## ZrFeRhGa in F-43m, No. 216
SCAN results
volume per atom: 14.5 Å3/atom

## Ir3PtAl4 in R-3m, No. 166
TM results
volume per atom: 13.6 Å3/atom

## Li4Zn3 in P6/mmm
DFT-PBEsol results
volume per atom: 15.5 Å3/atom

## B2O3-I, uniaxial [0001] strain of -1.5%
MACE-MPA-0 (machine-learned potential) results
volume per atom: 10.0 Å3/atom
measured: unstrained B2O3 (P3121): volume = 9.05 Å³/atom (diffraction)

## Ba2SrInO in P4/mmm, No. 123
DFT-PBEsol results
volume per atom: 30.3 Å3/atom

## MgAu2F12 in P-4m2
r2SCAN+D3(BJ) results
volume per atom: 15.0 Å3/atom

## SrPb2Se3 in Immm
OFR2 results
volume per atom: 29.1 Å3/atom

## NiGe in P213, No. 198, uniaxial [111] strain of +1%
DFT-r2SCAN results
volume per atom: 12.8 Å3/atom
measured: unstrained NiGe (Pnma): volume = 13.40 Å³/atom (diffraction)

## CrB-type YCo
MACE-MPA-0 (machine-learned potential) results
volume per atom: 20.3 Å3/atom

## Al2S3 in I41md
DFT-HSE06 results
volume per atom: 24.0 Å3/atom

## C14H12N2O4 in P-1, -0.8% biaxial strain in the (001) plane
r2SCAN+rVV10 results
volume per atom: 9.0 Å3/atom
measured: unstrained C14H12N2O4 (P-1): volume = 9.71 Å³/atom (173 K, diffraction)

## CeZnGe in P63/mmc, No. 194
SevenNet-l3i5 (machine-learned potential) results
volume per atom: 22.1 Å3/atom